DFT results

Within PBEsol, monoclinic SnSSe (#7) is found to have an atomic volume of 29.2 Å^3/atom. Within PBE, monoclinic GaAlO3 (#8) (+1% biaxial strain in the (001) plane) is found to have an atomic volume of 10.5 Å^3/atom. tetragonal ordered BaSe0.5S0.5 (#123) was studied in MACE-MPA-0+D3(BJ) (machine-learned potential), where its atomic volume equals 34.4 Å^3/atom. GeSiO4 (C2) (-4.5% uniaxial strain along [001]) was studied in MACE-MPA-0 (machine-learned potential), where its atomic volume equals 15.8 Å^3/atom. monoclinic HfNbN2 (#8) (+1% biaxial strain in the (001) plane) was studied in PET-MAD-S 1.6 (machine-learned potential), where its atomic volume equals 11.4 Å^3/atom. Within r2SCAN, RbKCl2 (P4/mmm) (+1% uniaxial strain along [100]) is found to have an atomic volume of 34.0 Å^3/atom. rhombohedral Zr3CN (#161) (+1% biaxial strain in the (10-10) plane) was studied in LDA, where its atomic volume equals 14.4 Å^3/atom. LiSb3O8 (P21/c) (at 3 GPa) was studied in PBEsol, where its atomic volume equals 11.2 Å^3/atom. When LiSb3O8 (P21/c) at ambient pressure is measured, the volume is 11.20 Å³/atom (diffraction). Within PBEsol, cubic BaZrO3 (Pm-3m) (+2% biaxial strain in the (111) plane) is found to have an atomic volume of 15.0 Å^3/atom. Measurements on unstrained BaZrO3 (Pm-3m) find a volume of 14.73 Å³/atom (diffraction). CdZn3S3Se (R3m) (-1.5% uniaxial strain along [0001]) was studied in Stillinger-Weber (force field), where its atomic volume equals 21.7 Å^3/atom. monoclinic In5AlN6 (#8) was studied in GFN1-xTB (tight binding), where its atomic volume equals 16.5 Å^3/atom. monoclinic Y3In3AlGaN8 (#8) was studied in LDA, where its atomic volume equals 12.1 Å^3/atom.